[PBEsol] MnTe (No. 194), (0001) in-plane biaxial strain of -1%: V/N = 20.9 Å³ per atom; vs experiment: unstrained MnTe (Fm-3m): volume 26.73 Å³/atom (diffraction)